DFT results

Ru3Ni in P-6m2
functional: PET-OMat-S (machine-learned potential)
cell volume per atom: 13.2 Å³/atom

K2SeBr6 in Fm-3m, +1% uniaxial strain along [110], other dimensions held
functional: DFT (PBE)
theoretical bandgap energy: 1.68 eV

NaH in Fm-3m
functional: DFT (PBEsol)
remark: doubtful; without LO-TO splitting
highest optical phonon frequency at Γ: 522 cm-1
expt.: highest zone-centre phonon = 500.3 cm⁻¹ (powder, zone-centre TO phonon)

In2PSb in R-3m
functional: PET-OMat-S (machine-learned potential)
lowest optical-branch frequency at the BZ center (negative for an imaginary mode): 60.20 cm-1

Pd₂CoFeB₂ in Fmm2, No. 42
functional: DFT (PBEsol)
density: 9.443 g/cc
average nearest-neighbour interatomic distance: 2.231 angstrom
lattice constant a: 4.549 angstrom
cell parameter along the b axis: 7.368 angstrom
c lattice constant: 7.329 angstrom
average of the 15 shortest interatomic distances from the Pd site: 2.601 angstrom

karrooite (MgTi2O5) in Cmcm, -1% biaxial strain in the (001) plane
functional: SevenNet-l3i5 (machine-learned potential)
cell volume per atom: 11.6 Å³/atom
expt.: unstrained MgTi2O5 (Cmcm): volume = 11.37 Å³/atom (diffraction)

SnMo₂TiSe₈ in C2/m, No. 12
functional: DFT (r2SCAN)
cell volume per atom: 23.4 Å³/atom

ScLuO₃ in R3m, No. 160, +3% [0001] uniaxial strain
functional: PET-OMat-S (machine-learned potential)
remark: without LO-TO splitting
highest optical phonon frequency at Γ: 579 cm-1

Na6Se5O in P31m, on the lattice of Na6S5O
functional: PBE+D3(BJ)
remark: doubtful
density of electronic states g(E) within roughly 0.4 eV on either side of the Fermi level: 0.247 states/eV per atom

LiKS₂ in P3m1, No. 156
functional: SevenNet-0+D3(BJ) (machine-learned potential)
formation energy per atom: -0.97 eV per atom

In₃PAsN in Pm, No. 6
functional: MACE-MPA-0 (machine-learned potential)
formation energy per atom: -0.03 eV per atom

zinc-blende HgSe in F-43m, +2.4% biaxial strain in the (111) plane
functional: DFT (r2SCAN)
lattice constant a: 6.240 angstrom
density: 7.653 g/cc
average nearest-neighbour interatomic distance: 2.692 angstrom
shortest center-to-vertex distance in the Hg coordination polyhedron: 2.692 angstrom
maximum distance from Hg to its first-shell neighbors: 2.707 angstrom
lattice strain perpendicular to the (111) planes: -2.133 %
expt.: unstrained HgSe (F-43m): a = 6.08 Å; unstrained HgSe (tiemannite, F-43m): density = 8.266 g/cm³

BaSb₂ in P2₁/m, No. 11, +3% equibiaxial strain in (001), other strain components zero
functional: DFT (r2SCAN)
average nearest-neighbour interatomic distance: 3.153 angstrom
shortest center-to-vertex distance in the Sb coordination polyhedron: 2.931 angstrom
maximum distance from Sb to its first-shell neighbors: 2.957 angstrom

CaSrC₂O₆ in Pmc2₁, No. 26, (001) biaxial strain, ε = +1.5%
functional: DFT (r2SCAN)
theoretical bandgap energy: 5.47 eV

Pb₃S₂Se in P2/m, No. 10
functional: DFT (LDA)
cell volume per atom: 25.4 Å³/atom

CsCl-type AlPt, (001) biaxial strain, ε = +1.5%
functional: PET-OMAD-S (machine-learned potential)
cell volume per atom: 14.2 Å³/atom

W₂SeTe₃ in P3m1, No. 156, +2.4% [112̄0] uniaxial strain
functional: rev-vdW-DF2
lattice constant a: 3.495 angstrom
c lattice constant: 13.79 angstrom
density: 9.307 g/cc
average nearest-neighbour interatomic distance: 2.676 angstrom
shortest center-to-vertex distance in the Se coordination polyhedron: 2.569 angstrom
maximum distance from Se to its first-shell neighbors: 2.589 angstrom

TlCr₂ in I4/mmm, No. 139
functional: DFT (r2SCAN)
lowest optical-branch frequency at the BZ center (negative for an imaginary mode): 125.1 cm-1

Ga4TeSe3 in P3m1, +1% uniaxial strain along [0001], other dimensions held
functional: PBE+D3(BJ)
lowest optical-branch frequency at the BZ center (negative for an imaginary mode): 21.42 cm-1

Sn₄S₅Se₃ in Cm, No. 8
functional: DFT (LDA)
remark: doubtful: it includes the strain energy of another functional's geometry
formation energy per atom: -0.41 eV per atom

Al₃GaEu₂ in R3̄m, No. 166, (0001) biaxial strain, ε = -2.25%
functional: DFT (PBE)
remark: doubtful
density of electronic states g(E) within roughly 0.2 eV on either side of the Fermi level: 1.087 states/eV per atom
spin polarisation of the electronic states near the Fermi level: 62.99 %

Sn₃HfO₈ in I4̄2m, No. 121, under 7.5 GPa
functional: r2SCAN+rVV10
electron effective mass m*: 0.26 m0

Ti₂SrBaO₆ in P4/mmm, No. 123
functional: DFT (PBEsol)
remark: doubtful: the cells may differ in a second way, such as a distortion that only some of them made, so their differences needn't come from the stated change
cell volume per atom: 12.2 Å³/atom

trigonal Te, (101̄0) biaxial strain, ε = -1.5%
functional: DFT (PBE)
cell volume per atom: 34.6 Å³/atom
expt.: unstrained Te (P3121): volume = 34.00 Å³/atom (diffraction)

L11 CuPt in R-3m, on the lattice of NiPt
functional: DFT (PBEsol)
remark: doubtful
density of electronic states g(E) within roughly 0.2 eV on either side of the Fermi level: 0.411 states/eV per atom

ZrHf₃O₈ in Amm2, No. 38
functional: DFT (r2SCAN)
lattice constant a: 3.572 angstrom
cell parameter along the b axis: 7.141 angstrom
c lattice constant: 10.37 angstrom
density: 9.472 g/cc
average nearest-neighbour interatomic distance: 2.056 angstrom

ZnBaF₄ in Cmc2₁, No. 36, -0.5% [100] uniaxial strain
functional: HSE06@PBE
theoretical lowest direct bandgap: 7.177 eV

Ge-IV
functional: MACE-MPA-0 (machine-learned potential)
energy difference ΔE with respect to the P63/mmc phase: 120.1 meV/atom

rock-salt LaSe in Fm-3m
functional: MS2
density of electronic states g(E) within roughly 0.2 eV on either side of the Fermi level: 0.571 states/eV per atom
Fermi-surface average of v_F: 7.244 10⁵ m/s

HfZr2TiO8 in C222, +1.2% biaxial strain in the (001) plane
functional: DFT (PBEsol)
maximum distance from O to its first-shell neighbors: 2.178 angstrom
lattice strain perpendicular to the (001) planes: -1.485 %

orthorhombic tridymite (SiO₂) in C222₁, No. 20, -0.75% [100] uniaxial strain
functional: non-SCC DFTB (tight binding)
cell volume per atom: 13.8 Å³/atom
expt.: unstrained SiO2 (C2221): volume = 15.08 Å³/atom (diffraction)

2H-AlP, -2% [11̄00] uniaxial strain
functional: GFN1-xTB (tight binding)
cell volume per atom: 21.3 Å³/atom